| crystal | symmetry | case | method | remark | result | observed |
|---|---|---|---|---|---|---|
| MgCd2ZnTe4 | No. 6 | at 6 GPa | PET-OMAD-S (machine-learned potential) | - | V/N 28.6 Å³ per atom | - |
| Ge3C | Pmn21 | - | PBE | doubtful: it includes the strain energy of another functional's geometry | formation energy per atom 0.44 eV/atom | - |
| FeCr2PtO6 | No. 65 | - | PBE+U | - | formation energy per atom -1.75 eV/atom | - |
| Pb3HfTi2O9 | No. 65 | - | r2SCAN | doubtful | electron effective mass 0.78 m_e | - |
| SiGe | No. 194 | - | PW91 | doubtful: it includes the strain energy of another functional's geometry | energy relative to the P-3m1 phase 342.9 meV atom⁻¹ | - |
| B2 TiZn | No. 221 | - | MACE-MPA-0 (machine-learned potential) | - | V/N 15.5 Å³ per atom | - |
| ScBSb2 | Cm | - | MACE-MPA-0 (machine-learned potential) | - | formation energy per atom -0.19 eV/atom | - |
| ScGe2GaTe5 | No. 156 | - | HSE06 | - | calculated band gap Eg 0.00 eV | - |
| RuCoSi4 | R-3m | - | r2SCAN | - | average DOS within approximately ±0.2 eV of the Fermi level 0.283 states/eV per atom | - |
| Ti3Ta2Al11 | No. 99 | +2.4% uniaxial strain along [100] | EAM (force field) | - | E_strained − E_unstrained -0.601 meV atom⁻¹; uniaxial stress (+ tensile, − compressive) -0.609 GPa | - |
| PdNiSi | F-43m | - | LDA | - | frequency of the lowest Γ-point optical mode (negative values denote imaginary frequencies) 216.6 cm⁻¹ | - |
| wurtzite InN | - | +2.4% biaxial strain in the (0001) plane | SCAN | - | V/N 16.0 Å³ per atom | unstrained InN (P63mc): volume = 15.39 Å³/atom (diffraction) |
| B2 AuZn | Pm-3m | - | PBEsol | - | average DOS within approximately ±0.2 eV of the Fermi level 0.238 states/eV per atom; mean magnitude of the group velocity on the Fermi surface 14.54 10⁵ m/s; modulus of rigidity (Hill average) 22.14 GPa; aggregate Young's modulus Y (VRH) 63.14 GPa; elastic stiffness coefficient c11 147.2 GPa; elastic stiffness coefficient c12 139.9 GPa | C11 = 141.8 GPa (single crystal, ultrasonic pulse echo), C12 = 133.9 GPa (single crystal, experiment) |
| NbNiSi | No. 216 | at 6 GPa | PBEsol | - | frequency of the lowest Γ-point optical mode (negative values denote imaginary frequencies) 278.1 cm⁻¹ | - |
| rhombohedral KNbO3 | R3m | - | PBEsol | - | energy relative to the Pm-3m phase -6.14 meV atom⁻¹ | - |
| Cr4MnIn | P63mc | - | PBE | - | magnetization M 0.23 μB/atom | - |